Simulation summary

ReSiTi2 (Ama2)
functional: DFT-PBEsol
modulus of rigidity (G): 98 GPa
E: 255 GPa

Y2BiSe4 (Imma)
functional: DFT-r2SCAN
modulus of rigidity (G): 21 GPa
E: 55 GPa

Ni3O5Si (C2/m)
functional: DFT-r2SCAN
modulus of rigidity (G): 99 GPa
E: 252 GPa

AsTe2 (P21/c)
functional: r2SCAN+rVV10
modulus of rigidity (G): 11 GPa
E: 27 GPa

N2Sc3Si (P63/mmc)
functional: DFT-r2SCAN
modulus of rigidity (G): 114 GPa
E: 275 GPa

H2LiPd (I41/amd)
functional: DFT-r2SCAN
modulus of rigidity (G): 46 GPa
E: 118 GPa

Hf5Mg3N8 (R-3m)
functional: DFT-r2SCAN
modulus of rigidity (G): 167 GPa
E: 401 GPa

CoFeGe4 (Cmmm)
functional: DFT-r2SCAN
modulus of rigidity (G): 62 GPa
E: 157 GPa

Na2LiTaNb2O6 (P3m1)
functional: DFT-r2SCAN
modulus of rigidity (G): 110 GPa
E: 270 GPa

GeSi4Sn (P2/m)
functional: DFT-r2SCAN
modulus of rigidity (G): 45 GPa
E: 113 GPa

HfO4Ti (C2/c)
functional: DFT-r2SCAN
modulus of rigidity (G): 97 GPa
E: 255 GPa

half-Heusler NiPbTi
functional: DFT-r2SCAN
modulus of rigidity (G): 62 GPa
E: 159 GPa

CaPt2Be2 (I4/mmm)
functional: DFT-r2SCAN
modulus of rigidity (G): 64 GPa
E: 156 GPa

FeO3Y (P63cm)
functional: r2SCAN+U
modulus of rigidity (G): 76 GPa
E: 198 GPa

Al4AuCu (P4/mmm)
functional: DFT-r2SCAN
modulus of rigidity (G): 53 GPa
E: 136 GPa

CdIn2GeN4 (Pmn21)
functional: DFT-r2SCAN
modulus of rigidity (G): 64 GPa
E: 169 GPa

WZ AsIn
functional: r2SCAN+rVV10
modulus of rigidity (G): 28 GPa
E: 72 GPa
expt.: AsIn (F-43m): shear modulus 29.5 GPa (isotropic average of measured elastic constants), Young's modulus 74 GPa

Ag2LiS3SbSe (Pmn21)
functional: DFT-r2SCAN
modulus of rigidity (G): 12 GPa
E: 32 GPa

beta-FeNaO2
functional: r2SCAN+U
modulus of rigidity (G): 29 GPa
E: 77 GPa

AgGaAlP5 (I-4)
functional: DFT-r2SCAN
modulus of rigidity (G): 47 GPa
E: 120 GPa

Be9N2O6 (P63/mmc)
functional: DFT-r2SCAN
modulus of rigidity (G): 171 GPa
E: 409 GPa

Ge3Mg2O8 (C2/m)
functional: DFT-r2SCAN
modulus of rigidity (G): 65 GPa
E: 171 GPa

Ge9Si (I-4m2)
functional: DFT-r2SCAN
modulus of rigidity (G): 57 GPa
E: 136 GPa

Ni2Pt (Immm)
functional: DFT-r2SCAN
modulus of rigidity (G): 92 GPa
E: 243 GPa

BeCo2S4 (Fd-3m)
functional: DFT-r2SCAN
modulus of rigidity (G): 77 GPa
E: 191 GPa

luzonite-type As4Ga3In
functional: DFT-r2SCAN
modulus of rigidity (G): 41 GPa
E: 102 GPa

Tc2Os3C (P-6m2)
functional: DFT-r2SCAN
modulus of rigidity (G): 250 GPa
E: 621 GPa

BeTaTe (Cmcm)
functional: DFT-r2SCAN
modulus of rigidity (G): 29 GPa
E: 70 GPa

Bi5LiLu4MgPt4 (P3m1)
functional: DFT-r2SCAN
modulus of rigidity (G): 38 GPa
E: 99 GPa

AlCdF7Mn (P21/m)
functional: r2SCAN+U
modulus of rigidity (G): 31 GPa
E: 78 GPa

C6Hf4Ta5 (Cm)
functional: DFT-PBEsol
modulus of rigidity (G): 157 GPa
E: 388 GPa

Ba2OsIr3B4 (P-4m2)
functional: DFT-r2SCAN
modulus of rigidity (G): 61 GPa
E: 153 GPa